Simulation summary

KCuO (Cmcm) was studied in r2SCAN+D4, where its atomic volume equals 21.0 Å³ per atom. Experimentally, KCuO (I-4m2) has a volume of 19.82 Å³/atom (diffraction).

Within WC, L12 TaRh3 is found to have a mean density of states in a window of roughly ±0.2 eV centred on E_F of 0.529 states/eV per atom and a mean Fermi velocity ⟨v_F⟩ of 5.307 10⁵ m/s.

Within r2SCAN+D3(BJ), HfTiNbSe6 (R3) is found to have a ρ of 6.393 g cm⁻³, a mean nearest-neighbour (NN) spacing of 2.583 Å, an a-axis lattice constant of 6.220 Å, a unit-cell parameter c of 18.45 Å, an average distance from Hf to its 6 nearest neighbors of 2.641 Å and an average distance from Ti to its 6 nearest neighbors of 2.572 Å.

Within r2SCAN, dolomite-type BaB2SnO6 is found to have a calculated E_g^dir of 4.827 eV.

Within PBEsol, Au2 Mg1 Sc1 (P4/mmm) is found to have a heat of formation of -0.73 eV/atom.

Within HSE06+D3, SbSeCl (C2/m) is found to have an atomic volume of 28.2 Å³ per atom.

Within r2SCAN+rVV10, Ge1 Ni7 (Fm-3m) (+3.6% biaxial strain in the (001) plane) is found to have an atomic volume of 11.0 Å³ per atom.

Cu1 O3 Sr2 (Immm) (+2% biaxial strain in the (010) plane, other dimensions held) was studied in PET-OMAD-S (machine-learned potential), where its E_strained − E_unstrained equals 8.075 meV/atom and its avg. in-plane stress (+ = tension) equals 4.296 GPa.

Within r2SCAN, Al2 N1 P1 (Pmn2_1) (at 6 GPa) is found to have a wavenumber of the lowest-lying optical phonon at the Brillouin zone centre (negative if imaginary) of 97.72 cm^-1.

Al2 C2 Nb3 Zr1 (P3m1) was studied in PBEsol (remark: without LO-TO splitting), where its highest Γ-point phonon frequency equals 642 cm^-1.

Within PBEsol, Cu1 Hf1 Ni1 Rh1 (Pmmm) (+0.8% biaxial strain in the (001) plane) (remark: without LO-TO splitting) is found to have a highest Γ-point phonon frequency of 241 cm^-1.

F4 Ge1 (I-43m) (at 4 GPa) was studied in HSE06+D3, where its calculated VBM–CBM gap equals 7.78 eV.

At1 Hf1 N1 (Pmmn) was studied in DD-PBE0, where its calculated VBM–CBM gap equals 2.06 eV.

Within r2SCAN+D3(BJ), Al2 As4 Sr3 (C2/c) is found to have a wavenumber of the lowest-lying optical phonon at the Brillouin zone centre (negative if imaginary) of 58.60 cm^-1, a mean electronic dielectric constant ε_∞ of 8.013 and a polarization-averaged long-wavelength refractive index of 2.831.

Within PBEsol, Ga3AlP2As2 (Pmm2) is found to have an atomic volume of 21.4 Å³ per atom.

CuNb2Sb3 (P-4m2) was studied in PBEsol, where its bulk elastic modulus equals 135 GPa.